Calculated properties

Within vdW-DF-cx, tantalum trichloride (TaCl3) [C2/m, monoclinic] is found to have a volume of 23.1 Å³ per atom. Experimentally, TaCl3 (Fd-3m) has a volume of 41.17 Å³/atom (diffraction).
Within vdW-DF2, YRh2 [Fd-3m] is found to have a volume of 19.3 Å³ per atom. As measured, YRh2 (Fd-3m) has a volume of 17.49 Å³/atom (diffraction).